Calculated properties

ThSi (space group Pnma), (210) surface | r2SCAN | vacuum work function 3.3 eV
ordered ZnTe$_{0.2}$Se$_{0.8}$ (space group I-4) | r²SCAN+rVV10 | formation energy from the elements -0.8 eV atom⁻¹
YCu2O4 (space group C2/c) | r²SCAN+U | net spin moment 0.0 μB/atom
TiScN$_{2}$ (space group R-3m) | r²SCAN+DMFT at 600 K with a fixed double counting, paramagnetic | paramagnetic DMFT band gap 0.0 eV | m*/m$_{DFT}$ from DMFT 1.15
Li2Ga7 (space group Cm) | r2SCAN | atomic volume 19 Å³/atom
ordered Cs$_{0.75}$Na$_{0.25}$Pb (space group Cmcm) | HSEsol | atomic volume 44 Å³/atom [observed: volume = 43.46 Å³/atom (diffraction)]
Bi$_{2}$Pb$_{4}$Te$_{7}$ (space group R-3m) | r2SCAN | atomic volume 36 Å³/atom
Nb$_{6}$NaSe$_{8}$ (space group P-3) | r2SCAN | shear modulus 51 GPa | Young's modulus 127 GPa